Calculated properties

ordered In0.5Al1.5O3 (space group R3, rhombohedral), point defect V_Al^× (site 2 of 3), relative to the pure elements, supercell of 40 atoms / PBE+D3(BJ) (remark: doubtful: it includes the strain energy of another functional's geometry) / defect formation enthalpy ΔHf 12.36 eV
AlGaO3 (space group R3c) / PBE / cell parameter a 4.939 Å / lattice constant c 13.35 Å
MoNbSe2Te2 (space group P-6m2, hexagonal) / revPBE+D3(BJ)-ATM (remark: doubtful) / mean density of states in a window of roughly ±0.4 eV centred on EF 0.470 states/eV per atom
Sn3WS8 (space group R-3m, rhombohedral), point defect In_Sn, x_In = 16.7% / LDA / mean density of states in a window of roughly ±0.4 eV centred on EF 0.292 states/eV per atom
YThNi4B4C2 (space group Cmmm) / PBEsol / mean density of states in a window of roughly ±0.4 eV centred on EF 0.462 states/eV per atom / isotropic shear modulus μ (Hill approximation) 75.29 GPa / Hill-averaged Young's modulus 201.3 GPa / maximum zone-centre phonon frequency ω_max of the modelled cell 1278 cm⁻¹ / excess enthalpy over a mechanical mixture of I4/mmm ThNi2B2C and I4/mmm YNi2B2C 8.092 meV atom⁻¹ / Poisson's ratio νH in the Hill approximation 0.337
Cd3Pd, (111)-oriented slab, ca. 7 Å thick, outermost cadmium exchanged for aluminum / PBEsol / work function Φ 4.55 eV
SnSi3S4Se4, sheet / r2SCAN (remark: doubtful) / E_vac − E_CBM 5.65 eV
Si4GeC3 (space group P-43m, cubic) / PBEsol / isotropic shear modulus μ (Hill approximation) 106.4 GPa / Hill-averaged Young's modulus 262.0 GPa / excess enthalpy over a mechanical mixture of F-43m SiGe and F-43m SiC 389.7 meV atom⁻¹ / Poisson's ratio νH in the Hill approximation 0.231 / Vickers hardness predicted by an empirical model 16.07 GPa / speed of sound (longitudinal, polycrystalline) 9.143 km s⁻¹
PtPdSe2TeS, sheet / r2SCAN / mixing energy relative to isostructural PtPdSe2S2 and PtPdSe2Te2 sheets 7.690 meV atom⁻¹
zinc-blende ZnO / PET-OMAD-S+D3(BJ) (machine-learned potential) / bulk elastic modulus 149 GPa [experiment: ZnO (zincite, P63mc): bulk modulus 138.9 GPa (polycrystal, 298 K, isothermal, 99% dense, ultrasonic interferometry)]
ordered Zr0.2Ti0.8N (space group Immm, orthorhombic) / MACE-MPA-0 (machine-learned potential) (remark: without LO-TO splitting) / top zone-centre optical mode 591 cm⁻¹
iron tribromide (FeBr3) (space group R-3, rhombohedral), atomically thin sheet, 1L / PBE / E_vac − E_CBM 6.23 eV
PdPt3Co4 (space group Pmmm, orthorhombic) / PBEsol / mean density of states in a window of roughly ±0.4 eV centred on EF 1.198 states/eV per atom / DOS spin polarization near EF -58.69 % / isotropic shear modulus μ (Hill approximation) 120.3 GPa / Hill-averaged Young's modulus 309.7 GPa / max. atomic spin moment ms 1.830 Bohr magnetons / Poisson's ratio νH in the Hill approximation 0.287
ZnSe, (11-20) film, about 8 Å thick, with Te for the outermost Se / PBE / computed band gap 2.15 eV
ordered PbS0.5Te0.5 (space group C2/m, monoclinic), (010)-oriented surface, 11.0 Å thick / PBE / VBM depth below vacuum 4.44 eV
ZrHfCN (space group P4/mmm, tetragonal), (110)-oriented surface, 6.9 Å thick / PBE / surface energy 1.49 J m-2
SiSn (space group F-43m), (110) surface, 6.4 Å film, hydrogen-capped / PBEsol / excess energy per unit surface area vs. the bulk and free H2 molecules 0.310 J m-2
nickel tungsten oxide (NiWO4) (space group P2/c, monoclinic), (001)-oriented surface, 7.4 Å thick / SevenNet-0 (machine-learned potential) / surface energy 1.08 J m-2
lithium bismuthate (LiBiO3) (space group R-3c, rhombohedral), (11-20)-oriented surface, 10.8 Å thick / MACE-MPA-0 (machine-learned potential) / surface energy 0.82 J m-2
Cr2Nb2CN (space group P4mm, tetragonal), (110)-oriented surface, 6.4 Å thick / r2SCAN (remark: doubtful) / mean density of states in a window of roughly ±0.2 eV centred on EF 0.498 states/eV per atom
TiGeSi (space group C2/c, monoclinic), (110)-oriented surface, 7.6 Å thick / r2SCAN / work function Φ 3.39 eV
Y2TeO6 (space group R-3), (10-11) surface, 4.9 Å film / PBEsol / mean nearest-neighbour (NN) spacing 1.967 Å / distance between the top and bottom atomic planes of the slab 3.397 Å / shortest interatomic distance d_min 1.888 Å
Sn2ZrSSe5 (space group P3m1, trigonal), point defect Bi_Sn (site 2 of 2), 1 out of 8 / r2SCAN+rVV10 (remark: doubtful: it includes the strain energy of another functional's geometry) / substitutional energy 1.05 eV
HfZr2S6 (space group P-3m1), (11-20) surface, 4.7 Å film / r2SCAN / E_vac − E_CBM 4.79 eV
InAgCs2Br2Cl4 (space group I4/mmm, tetragonal) / MACE-MPA-0 (machine-learned potential) / ΘD (elastic) 150.3 K
NaSb (space group P21/c), (001) surface, 5.5 Å film / HSE06@PBE / computed band gap 1.69 eV [experiment: bulk NaSb (P21/c): band gap 0.82 eV]
spinel CdAl2O4 (space group Fd-3m) / MACE-MPA-0 (machine-learned potential) / enthalpy of formation -2.58 eV per atom [experiment: formation enthalpy -1917 kJ/mol (298 K, Kubaschewski's thermochemical tables)]
Al2CaGe2 (space group P-3m1, trigonal), (10-11)-oriented surface, 6.5 Å thick / PBEsol / E_vac − E_CBM 4.19 eV
L12 MnPt3 (space group Pm-3m, cubic), (111)-oriented surface, 4.5 Å thick / PBE / surface energy 1.64 J m-2
GeTe (space group P63/mmc), (10-10) surface, 7.4 Å film / PBEsol / mean nearest-neighbour (NN) spacing 2.780 Å / distance between the top and bottom atomic planes of the slab 6.050 Å / shortest interatomic distance d_min 2.746 Å
HgZnSeTe (space group R3m) / PBE+D3 (remark: doubtful: it includes the strain energy of another functional's geometry) / enthalpy of formation -0.32 eV per atom
β-cristobalite SiO2 (space group I-42d), (110) surface, 8.8 Å film / r2SCAN+D4 / E_vac − E_CBM 4.12 eV [experiment: SiO2 (phase not stated): electron affinity 0.9 eV]